First-principles data

Experiment gives SrSe (Fm-3m) a band gap of 3.81 eV (NaCl structure, 2 K, indirect, X-Gamma). With DFT-r2SCAN, we obtain for NaCl-type strontium selenide a calculated band gap of 2.65 eV.
With DFT-r2SCAN, we obtain for hexagonal Zr₂VC (space group P-6m2, No. 187) an energy of formation of -0.33 eV per atom.
Calculations on orthorhombic TaNi₃ (space group Fmmm, No. 69) with SCAN yield a density of states within about 0.4 eV of the Fermi level of 0.425 states/eV per atom.
Calculations on rhombohedral Sc₃C (space group R-3m, No. 166) with DFT-PBEsol yield a bulk modulus of 72 GPa.
With DFT-HSE06, we obtain for orthorhombic Ba₂Cl₅ (space group Ibam, No. 72) an energy of formation of -2.24 eV per atom.
Calculations on As5P3 (space group P3m1) with HSE06+D3(BJ) yield a bulk modulus of 34 GPa.
With HSE06+BSE, we obtain for tetragonal RbScO₂ (space group P4/nmm, No. 129) a binding energy of the lowest direct exciton of 1.103 eV, an energy of the lowest bright exciton of 4.032 eV and a refractive index at 589 nm with excitons of 1.885.
With HSEsol, we obtain for PbCdSnTe3 (space group Imm2) a density of states within about 0.2 eV of the Fermi level of 0.074 states/eV per atom.
Calculations on Cd3HgSSe3 (space group Pm) with PET-MAD-S 1.6 (machine-learned potential) yield an energy of formation of -0.64 eV per atom.
Experimentally, LaNi2P2 (I4/mmm) at ambient pressure has a = 4.007, c = 9.632 Å (diffraction). With DFT-r2SCAN, we obtain for tetragonal LaNi₂P₂ (space group I4/mmm, No. 139) (under an applied pressure of 6 GPa) a lattice constant a of 3.953 Å, a lattice constant c of 9.442 Å, a density of 7.165 g/cm³, a mean distance to the nearest neighbour of 2.431 Å and a mean distance from the Ni site to its 4 nearest neighbours of 2.274 Å.
Calculations on rhombohedral ZnRhF₆ (space group R-3, No. 148) (ε_biax = +2.4% in the (0001) plane) with DFT-HSE06 yield a calculated band gap of 2.17 eV.
Calculations on cubic MgTa₃C (space group Pm-3m, No. 221) with TM yield a volume of 15.9 Å³ per atom.
With OFR2, we obtain for ZrAl3-type Pd₃In (space group I4/mmm, No. 139) (ε_biax = -1% in the (100) plane) an energy relative to the unstrained cell of 1.985 meV/atom and a mean in-plane stress, positive in tension of -2.089 GPa.
Calculations on orthorhombic Sn₂GePb₅ (space group Cmm2, No. 35) (ε_biax = +3% in the (001) plane) with AM05 yield a density of states within about 0.2 eV of the Fermi level of 0.239 states/eV per atom, an energy relative to the unstrained cell of 7.453 meV/atom and a mean in-plane stress, positive in tension of 1.063 GPa.
With LDA+SOC, we obtain for cubic NaK₃ZrSe₄ (space group P-43m, No. 215) (remark: doubtful) a hole mass (harmonic mean over directions) of 5.731 m_e.
Calculations on TaNbCSe2 (space group P3m1) with r2SCAN+D3(BJ) yield an energy of formation of -0.93 eV per atom.